Calculated properties

Hf2Se3Te [C2/m], neutral Se vacancy (site 1 of 3), 24-atom cell by rVV10 => electronic density of states near the Fermi level (within about 0.4 eV) 0.375 states/eV per atom
Ga4AlAs2Sb3 [Cm], neutral gallium vacancy (next to 1 As and 3 Sb), supercell size: 30 atoms, reference: pure elements by PBEsol+D3(BJ) (remark: doubtful: it includes the strain energy of another functional's geometry) => formation energy E_f 2.38 eV
Mn4Co3 [R-3], substitutional chromium impurity at the manganese site (next to 6 Co and 2 Mn), sublattice concentration 1/16 by r2SCAN meta-GGA (remark: doubtful) => substitution energy -0.21 eV
Mg2GeO4 [Fd-3m], substitutional indium impurity at the germanium site, sublattice concentration 1/8 by r2SCAN meta-GGA => substitution energy 3.28 eV
Ba2InTe4 [P21/m], substitutional lanthanum impurity at the barium site (11-fold site), sublattice concentration 1/8 by HSE06 hybrid DFT (remark: doubtful) => electronic density of states near the Fermi level (within about 0.4 eV) 0.109 states/eV per atom
Co3PdNi(11-20) surface [R3m], 6.4 Å slab by DFT (PBEsol) => avg. NN distance r_NN 2.374 Å, film thickness (nucleus to nucleus) 5.500 Å, shortest interatomic distance 2.296 Å
CuCo2As2O8(001) surface [P-1], 18.7 Å slab by DFT (PBEsol) => workfunction 6.00 eV
TlSe-type TlInTe2(101) surface [I4/mcm], 10.8 Å slab by DFT (PBEsol) => avg. NN distance r_NN 2.894 Å, film thickness (nucleus to nucleus) 9.014 Å, shortest interatomic distance 2.646 Å
AgCd2GaSe4(100) surface [I-42m], 15.0 Å slab by r²SCAN+rVV10 => calculated E_g (direct) 1.272 eV; vs expt.: bulk AgCd2GaSe4 (Pmn21): band gap 1.7 eV (293 K, optical absorption edge)
As2Se3 [P-3m1], freestanding sheet, 1L by DFT-LDA => electron band mass 0.10 m_0
CsGdS2 [P63/mmc], neutral cesium vacancy, 32-atom simulation cell by BEEF-vdW => net spin magnetisation per cell 55 μ_B, largest single-site spin moment (m_max) 6.745 μ_B
CaCuBi(110) surface [F-43m], 4.7 Å slab by DFT (PBEsol) => conduction band minimum below the vacuum level 2.90 eV